Computed values

Within DFT-r2SCAN, a sheet of Al3BP4 is found to have an electron affinity (EA) of 3.69 eV.
Within optB86b-vdW, orthorhombic platinum silicide (0 0 1) in Pnma (film thickness 11.8 Å) is found to have a D(E) averaged from about 0.2 eV below to about 0.2 eV above E_F of 0.278 states/eV per atom.
Within DFT-r2SCAN, a neutral Si vacancy (V_{Si}) (site 2 of 2) in C2MoSi in P3m1 (simulation box of 32 atoms) is found to have an average outward displacement of the defect's nearest neighbors of 0.272 Å and a displacement d_max of the most displaced host atom of 0.306 Å.
HfZrTi2O8 in Pm was studied in MACE-MPA-0 (machine-learned potential) (remark: doubtful), where its average volume per atom equals 19.3 Å^3/atom.
An atomically thin sheet of ordered W0.5Mo0.5S2 in Cm (2-layer) was studied in PBE0@PBE, where its computed smallest valence-to-conduction band gap at the same k-point equals 2.946 eV. As measured, bulk W0.5Mo0.5S2 (alloy, P63/mmc) has a smallest direct gap of 1.86 eV (300 K, A exciton transition energy, exciton binding not added).
Within rVV10, Se-site As (As_{Se}) (3-fold site) in GeSb2Se2Te2 in R3m (25% As substitution) is found to have a computed energy separation between the highest filled and lowest empty states of 0.000 eV.
GeN4Sn2 in P21/m was studied in RPBE (remark: doubtful: it includes the strain energy of another functional's geometry), where its formation energy from the elements equals 0.41 eV atom⁻¹.
A neutral N vacancy (V_{N}) (site 3 of 3) in ordered Sc0.6In0.4N in R-3m (30 atoms per supercell, pure elements as reference) was studied in DFT-PBEsol (remark: doubtful: it includes the strain energy of another functional's geometry), where its defect formation enthalpy ΔH_f equals 4.57 eV.
Within PET-OMat-S (machine-learned potential), CoPd in Pmmm is found to have a formation energy from the elements of 0.03 eV atom⁻¹.
A neutral Mo vacancy (V_{Mo}) (site 1 of 2) in CrMo3N4 in P-3m1 (simulation box of 32 atoms) was studied in r²SCAN+rVV10, where its D(E) averaged from about 0.4 eV below to about 0.4 eV above E_F equals 0.399 states/eV per atom, its spin polarization around the Fermi energy equals 2.56 %, its net magnetic moment of the simulation cell (spin only) equals 10.92 μ_B and its largest atomic spin magnetic moment equals 2.263 μ_B.
Within DFT-PBEsol, ordered SnS0.5Te0.5 (0 1 0) in Cm (film thickness 8.5 Å) is found to have a specific surface energy of 0.29 J m-2.
Within DFT-PBE, Te-site As (As_{Te}) (site 1 of 2) in ordered ZnSe0.4Te0.6 in F222 (1 of 9 replaced) is found to have an a-axis length of 5.952 Å, a b-axis length of 5.970 Å, a c-axis lattice parameter of 29.98 Å, an average nearest-neighbor distance at the 4-coordinate dopant site of 2.436 Å and a lattice volume change on a per-atom basis of -1.604 %.
A neutral Ta vacancy (V_{Ta}) in C3NbTaTi in P3m1 (simulation box of 24 atoms) was studied in DFT-PBEsol, where its D(E) averaged from about 0.4 eV below to about 0.4 eV above E_F equals 0.286 states/eV per atom.
Within DFT-r2SCAN, a neutral S vacancy in Cd3ZnS4 in P-42m (under -0.5% of biaxial strain in the (001) plane, 32-atom cell, from the pure elements) is found to have a defect formation enthalpy ΔH_f of 2.78 eV.
The (001) surface of IrPd2NiGe2 in P-4m2 (6.4 Å film) was studied in DFT-PBE, where its mean nearest-neighbor separation equals 2.572 Å, its film thickness (nucleus to nucleus) equals 4.314 Å and its shortest interatomic distance d_min equals 2.519 Å.
A sheet of SnGeSSe in P21/m (1 layer) was studied in PBE0@PBE, where its computed smallest valence-to-conduction band gap at the same k-point equals 2.266 eV.
thallium chloride in Fm-3m was studied in HSE06@PBE, where its computed E_gap equals 3.26 eV. Experimentally, TlCl (Pm-3m) has a band gap of 3.2 eV (single crystal, luminescence excitation spectra).
Within revPBE, C6Si5Sn in Cm is found to have a computed largest energy gap near the Fermi level of 2.082 eV and a computed energy separation between the highest filled and lowest empty states of 2.082 eV.
A neutral H interstitial in Mg6CdZnO8 in P2/m (32-atom cell) was studied in DFT-PBEsol, where its computed largest energy gap near the Fermi level equals 2.197 eV and its computed energy separation between the highest filled and lowest empty states equals 0.000 eV.
Within SevenNet-0 (machine-learned potential), neutral O at an interstitial site (O_{i}) in NZr2 in P42/mnm (24-atom host supercell, Zr-rich regime) is found to have a defect formation enthalpy ΔH_f of -4.59 eV.
ordered LiTa0.5Nb0.5O3 in R-3 was studied in revPBE, where its m_e* equals 0.62 mₑ.
Within DFT-PBEsol, V substituting for Mo (site 2 of 2) in β′-MoO3 in P21/c (1 in 8) is found to have an a-axis length of 7.301 Å, a b-axis length of 7.575 Å, a c-axis lattice parameter of 10.72 Å, an average nearest-neighbor distance at the 6-coordinate dopant site of 1.910 Å and a lattice volume change on a per-atom basis of -0.699 %.
Within PBE+D3(BJ), a neutral Mo vacancy (site 1 of 2) in Mo3ReS8 in Imm2 (24-atom cell) is found to have an average outward displacement of the defect's nearest neighbors of -0.027 Å and a displacement d_max of the most displaced host atom of 0.427 Å.
CrN3Sr3 (0001) in P63/m (film thickness 10.5 Å) was studied in DFT-PBE (remark: doubtful), where its specific surface energy equals 0.61 J m-2.
Within PET-OMat-S (machine-learned potential), S4TaW in Cm (remark: doubtful: it includes the strain energy of another functional's geometry) is found to have a formation energy from the elements of -0.91 eV atom⁻¹.
Within HSEsol, Se-site Sb (Sb_{Se}) (site 2 of 2) in a sheet of Al6SSe3Te2 (1 of 9 replaced) is found to have an IP of 5.87 eV.
CdMg3O6Zn2 (10-10) in P31m (film thickness 5.0 Å) was studied in DFT-r2SCAN, where its electron affinity (EA) equals 3.56 eV.
An atomically thin sheet of molybdenum sulfide selenide in C2/m (1 layer thick) was studied in HSE06@PBE, where its IP equals 5.71 eV.
Within DFT (LDA), IrRu (11-20) in P-6m2 (film thickness 8.1 Å) is found to have an electron work function of 4.71 eV.
Within HSE06@PBE, ordered Ga0.6Al0.4P0.2Sb0.2As0.6 in Cm is found to have a computed E_gap of 1.14 eV.
B11 CuTi (1 0 0) (film thickness 9.4 Å) was studied in PET-MAD-S 1.6 (machine-learned potential), where its specific surface energy equals 2.34 J m-2.
Within DFT-PBE, Al2AsBi (11-20) in P3m1 (film thickness 8.5 Å) is found to have an IP of 4.71 eV.